DFT results

Calculations on Ga2Al4P5As (P3m1) (-4.5% biaxial strain in the (0001) plane) with HSE06 yield a volume per atom of 19.4 Å3/atom.
Calculations on Ge1 Ni4 Si3 Ti4 (Pm, no. 6) (ε_[100] = -1%, uniaxial) with PET-OMat-S (machine-learned potential) yield a volume per atom of 13.3 Å3/atom.
With r2SCAN, we obtain for Pb1 S1 Sn1 Te1 (P2$_{1}$/m, no. 11) a volume per atom of 29.7 Å3/atom.
Calculations on Al6 Ti1 W1 (C2/m, no. 12) (ε_[100] = +1%, uniaxial) with MACE-MPA-0 (machine-learned potential) yield a volume per atom of 15.0 Å3/atom.
Calculations on Hg1 S1 (P3m1, no. 156) with PBEsol yield a volume per atom of 25.5 Å3/atom. Measurements on Hg1 S1 (F-43m) find a volume of 25.05 Å³/atom (diffraction).
With r2SCAN, we obtain for Cs3 H1 O4 S1 (P$\bar{4}$3m, no. 215) a volume per atom of 23.7 Å3/atom.
With PBEsol, we obtain for O6 Ru1 Sr2 Zn1 (I4/m, no. 87) a volume per atom of 12.0 Å3/atom.
Calculations on Al6 Co1 Pt1 Ru4 (P4/mmm, no. 123) (under biaxial strain of -1% in the (001) plane) with PET-OMat-S (machine-learned potential) yield a volume per atom of 13.3 Å3/atom.
Calculations on tetragonal SrTiO$_{3}$ (I4/mcm, no. 140) (under biaxial strain of -1% in the (001) plane) with MACE-MPA-0 (machine-learned potential) yield a volume per atom of 12.1 Å3/atom. Measurements on unstrained SrTiO3 (I4/mcm) find a volume of 11.84 Å³/atom (diffraction).
Calculations on Cs1 S2 Sc1 (R$\bar{3}$m, no. 166) with HSE06 yield a volume per atom of 25.9 Å3/atom.
With PET-OMat-S (machine-learned potential), we obtain for MnRh2Al (P4/mmm) a volume per atom of 13.7 Å3/atom.
With PBEsol, we obtain for C1 Pb3 Si6 (Imm2, no. 44) a volume per atom of 22.7 Å3/atom.